Computed values

At the HSE06 level, W substituting for Mo (site 2 of 2) in β-MgMoO4 [C2/m] (1 in 4) shows a cell length a of 10.32 Å, a unit-cell edge length b of 9.307 Å, a unit cell dimension c of 7.034 Å, an average distance from the dopant site to its 4 nearest neighbors of 1.770 Å and a change in average atomic volume of 0.252 %.
At the r²SCAN level, K4Zr5O12 [P-3m1, #164] shows a cell length a of 5.829 Å and a unit cell dimension c of 10.46 Å. In the lab, K4Zr5O12 (P-3m1) shows a = 5.821, c = 10.437 Å (diffraction).